Crystal; Symmetry; Case; Theory; Remark; Highest zone-center phonon frequency [cm-1]; measured
W3Cr5; P4/mmm; -; HSE06; without LO-TO splitting; 374; -
Al6Si5; R-3c, rhombohedral; -; PBEsol; without LO-TO splitting; 433; -
Hg3MgS2Se2; R3m, rhombohedral; -; MACE-MPA-0 (machine-learned potential); without LO-TO splitting; 220; -
MgP4; P21/c; -; PBEsol; without LO-TO splitting; 479; -
Cu2MgO4Si; C2/m, monoclinic; -; r²SCAN+D3(BJ); without LO-TO splitting; 800; -
Mg2HgZn2Te5; R3m; -; PBEsol; without LO-TO splitting; 282; -
MgNa2SiTe4; I-42m, tetragonal; -; HSE06; without LO-TO splitting; 362; -
LaCu2Ga2; I4/mmm; -; r²SCAN; without LO-TO splitting; 204; -
Zr2Pt2GeSn; R3m; -; PBEsol; without LO-TO splitting; 232; -
K3CuO2; Ibam; -; r²SCAN+D3(BJ); without LO-TO splitting; 531; -
Fe3NiZr8; P422, tetragonal; -; PET-OMat-S (machine-learned potential); without LO-TO splitting; 244; -
Al7N2P5; R3m; -; PBEsol; without LO-TO splitting; 715; -
AlBaMg; I4/mmm, tetragonal; -; PBEsol; without LO-TO splitting; 293; -
Pt4Rh6LiAu; I4/mmm; -; PBEsol; without LO-TO splitting; 381; -
boron nitride; P-6m2, hexagonal; +1% axial strain in the [0001] direction; vdW-DF-cx; without LO-TO splitting; 1386; unstrained BN (hexagonal, AA' stacking, P63/mmc): highest zone-centre phonon 1366 cm⁻¹ (Raman spectroscopy)
AlHfNiRu; F-43m, cubic; -; PBEsol; without LO-TO splitting; 285; -
Nb2PdSi2; Immm; +1.5% uniaxial strain along [100], other dimensions held; PET-OMat-S (machine-learned potential); without LO-TO splitting; 454; -
CsTe4TlY2; P-6m2, hexagonal; -; r²SCAN; without LO-TO splitting; 191; -
CuMgO2; Cmme, orthorhombic; -1.5% axial strain in the [010] direction; SevenNet-0 (machine-learned potential); without LO-TO splitting; 517; -
Pb3Pt5; Cmmm, orthorhombic; -; PBEsol; without LO-TO splitting; 149; -
tetragonal strontium hafnate; -; under biaxial strain of -0.75% in the (110) plane; PBEsol; without LO-TO splitting; 833; -
Ta8MnMo; P-1; -; MACE-MPA-0 (machine-learned potential); without LO-TO splitting; 230; -
NbAu; P4/mmm; -; r²SCAN; without LO-TO splitting; 178; -
SrCu3Si2; P6/mmm; -; PBEsol; without LO-TO splitting; 323; -